First-principles data

Crystal, Space group, Case, Method, Remark, Result, expt.
tetragonal MnCo3Ga8, P4/mmm, -, r2SCAN, the magnetic order is undecided, largest atomic moment 2.73 μB; magnetisation 0.00 T; size of the spin polarisation at Fermi level 0.00 %; lead of parallel spins over the best other order -3 meV per magnetic atom, -
triclinic HoCCl6, P-1, -, r2SCAN+rVV10, -, formation energy -1.5 eV per atom, -
orthorhombic Sr5As2S2, Cmcm, -, r2SCAN, -, formation energy -1.8 eV per atom, -
PaN2, Fm-3m, -, r2SCAN, -, computed band gap 0.0 eV, -
monoclinic AlPO4, P2_1, -, r2SCAN0, -, volume 15 Å³ per atom, AlPO4 (P3121): volume 12.86 Å³/atom (diffraction)
orthorhombic LiGeO2, Pccn, -, r2SCAN, -, volume 12 Å³ per atom, -
monoclinic As2Se3, -, -, r2SCAN+D4, -, magnetic moment 0.0 μB per atom, -
hexagonal Ni3GaSi2, P6/mmm, -, r2SCAN, -, formation energy -0.5 eV per atom, -
YC, Pnma, -, r2SCAN+rVV10, -, density 5.00 g/cm³; energy above competing phases 51 meV/atom; cohesive energy 6.45 eV/atom; states at Fermi level 0.27 per eV per atom, -
rhombohedral Ta3O, R-3c, -, r2SCAN, -, volume 15 Å³ per atom, -
orthorhombic Ru2VO4F2, Pbcn, -, r2SCAN+U, the magnetic order is undecided, largest atomic moment 1.44 μB; magnetisation 0.00 T; size of the spin polarisation at Fermi level 0.00 %; lead of parallel spins over the best other order -39 meV per magnetic atom, -
tetragonal SrSc3As3, P4/nmm, -, r2SCAN, -, formation energy -1.2 eV per atom, -
monoclinic YPt4In, C2/m, -, r2SCAN, -, shear modulus 50.2 GPa; Young's modulus 137 GPa, -
monoclinic Mo2B2O9, C2, -, r2SCAN, -, density 3.46 g/cm³; energy above competing phases 54 meV/atom; cohesive energy 5.98 eV/atom, -
monoclinic Ti3B2, C2/m, -, r2SCAN, -, volume 12 Å³ per atom, -
orthorhombic MoS, Pnma, -, r2SCAN+rVV10, -, density 6.25 g/cm³; energy above competing phases 14 meV/atom; cohesive energy 5.27 eV/atom, -
tetragonal AlAsO4, P-42_1m, -, HSE06, -, computed least direct gap 3.45 eV, -
rhombohedral SrZrO3, R-3m, -, r2SCAN, -, formation energy -3.3 eV per atom, SrZrO3 (Pnma): formation enthalpy -1767.3 kJ/mol (298 K)
cubic Ti8Fe16AlSi7, Fm-3m, "(111) facet, NSP calculation", r2SCAN, -, surface energy 3.5 J/m², -
rhombohedral ordered LaSb0.8P0.2, R-3m, -, r2SCAN+rVV10, -, volume 33 Å³ per atom, -
trigonal Zn2GaMoO5, P3m1, -, DFT (HSE06), -, band gap of the HSE06 run from which G0W0 starts 1.29 eV, -
monoclinic SiS, C2/c, -, HSE06, -, computed least direct gap 2.19 eV, -
tetragonal Au2S, P4/nmm, NSP calculation, r2SCAN+rVV10, -, density 10.49 g/cm³; cohesive energy 3.50 eV/atom; states at Fermi level 0.006 per eV per atom, "Au2S (cubic, Pn-3m): density 11 g/cm³ (298 K)"
Y2FeRu, I4/mmm, -, r2SCAN, -, density 6.76 g/cm³; energy above competing phases 199 meV/atom; cohesive energy 4.85 eV/atom; states at Fermi level 0.43 per eV per atom, -